{"compound": "SiGe", "space_group": "Pmma", "system": "at 1 GPa", "method": "HSE06", "theoretical band gap [eV]": 0.9, "measured": "Si0.5Ge0.5 (alloy, amorphous): optical gap = 1.43 eV (film, hydrogenated a-Si,Ge:H, about 50 at.% Ge, magnetron sputtered, Tauc plot)"}
{"compound": "Ru3Ni2", "space_group": "Cmmm, #65", "method": "PBEsol+SOC", "theoretical band gap [eV]": 0.0}
{"compound": "ordered YSc0.5In0.5N2", "space_group": "Cmmm, #65", "method": "HSE06", "theoretical band gap [eV]": 1.9}
{"compound": "Sr2Sc3InO8", "space_group": "Cm", "system": "+2.25% biaxial strain in the (100) plane", "method": "PBEsol", "theoretical band gap [eV]": 3.0}
{"compound": "ordered HfTa0.5Nb0.5Si0.5Ge0.5", "space_group": "C2/c, #15", "method": "HISS", "theoretical band gap [eV]": 0.0}
{"compound": "TaTiPd2Cu2Al2", "space_group": "P-4m2, #115", "method": "HSE06", "theoretical band gap [eV]": 0.0}
{"compound": "Ba2SrO3", "space_group": "Immm, #71", "system": "uniaxial [010] strain of -3%", "method": "DD-r²SCANH", "theoretical band gap [eV]": 4.3}
{"compound": "In2GaN3", "space_group": "P3m1", "method": "MVS", "theoretical band gap [eV]": 0.6}
{"compound": "Sr4Pt", "space_group": "P2/m, #10", "system": "constrained to the Ba4Pt lattice", "method": "HSE06", "theoretical band gap [eV]": 0.0}
{"compound": "rock salt indium monoselenide", "method": "HSE06+D3(BJ)", "theoretical band gap [eV]": 0.0, "measured": "InSe (layered): band gap = 1.29 eV (indirect)"}
{"compound": "ordered Cd0.8Mg0.2Se", "space_group": "I-4m2, #119", "system": "constrained to the Cd4MgS5 lattice", "method": "DD-RSH-CAM", "theoretical band gap [eV]": 2.7}
{"compound": "ordered KLiS0.5Se0.5", "space_group": "P4mm, #99", "method": "CAM-B3LYP", "theoretical band gap [eV]": 6.6}
{"compound": "Zr2Zn2Sn", "space_group": "Cmmm", "method": "r²SCAN", "theoretical band gap [eV]": 0.0}
{"compound": "MgCu2SnTe4", "space_group": "P-42m, #111", "method": "HSE06", "theoretical band gap [eV]": 0.0}
{"compound": "K4TlF5", "space_group": "I4, #79", "method": "WC", "theoretical band gap [eV]": 4.3}
{"compound": "Sr2Mn2OTe2F2", "space_group": "I4/mmm, #139", "system": "constrained to the Sr2Mn2OSe2F2 lattice", "method": "HSE06", "theoretical band gap [eV]": 2.0}
{"compound": "Rb3Cr3SeS5", "space_group": "Cm, #8", "method": "LDA", "theoretical band gap [eV]": 0.9}
{"compound": "wurtzite CdSe", "space_group": "P63mc", "method": "HSE06", "theoretical band gap [eV]": 1.6, "measured": "band gap = 1.74 eV (hexagonal)"}
{"compound": "rhombohedral perovskite potassium niobium oxide", "system": "(11-20)-plane biaxial strain: -2%", "method": "GW (G0W0@HSE06)", "theoretical band gap [eV]": 3.7}
{"compound": "Ti2TaRe3", "space_group": "P3m1, #156", "method": "LDA", "theoretical band gap [eV]": 0.0}
{"compound": "Ag2HgSnS2Te2", "space_group": "Fmm2, #42", "method": "HSE06", "theoretical band gap [eV]": 0.4}
{"compound": "ThOHBr", "space_group": "R-3m, #166", "method": "RS-DDH", "theoretical band gap [eV]": 5.2}
{"compound": "silicon phosphide", "space_group": "C2/m, #12", "method": "HSE06+D3(BJ)", "theoretical band gap [eV]": 1.2, "measured": "SiP (Cmc21): band gap = 1.71 eV"}
{"compound": "LuHfPd2", "space_group": "Pm", "method": "HSE06", "theoretical band gap [eV]": 0.0}
{"compound": "Ba3S2Se", "space_group": "P-3m1", "system": "on the lattice of Pb3S2Se", "method": "HSE06", "theoretical band gap [eV]": 2.4}
{"compound": "SnSeTe", "space_group": "P-3m1, #164", "system": "(0001)-plane biaxial strain: -3%", "method": "HSE06", "theoretical band gap [eV]": 0.0}
{"compound": "TaW4", "space_group": "R-3m, #166", "system": "(11-20)-plane biaxial strain: +2%", "method": "HSE06", "theoretical band gap [eV]": 0.0}
{"compound": "NbPtAg4", "space_group": "F-43m, #216", "system": "constrained to the NbPtCu4 lattice", "method": "r²SCAN", "theoretical band gap [eV]": 0.0}
{"compound": "SnSbTe3", "space_group": "P2_1/m, #11", "method": "r²SCAN+rVV10", "theoretical band gap [eV]": 0.0}
{"compound": "BaAg2MoS4", "space_group": "I222, #23", "method": "AM05", "remark": "not the ground state", "theoretical band gap [eV]": 0.0}
{"compound": "Zn3SeTe2", "space_group": "Pmm2", "method": "TPSSh", "theoretical band gap [eV]": 1.7}
{"compound": "VFe3", "space_group": "Pm-3m, #221", "method": "PBEsol+DMFT", "theoretical band gap [eV]": 0.0}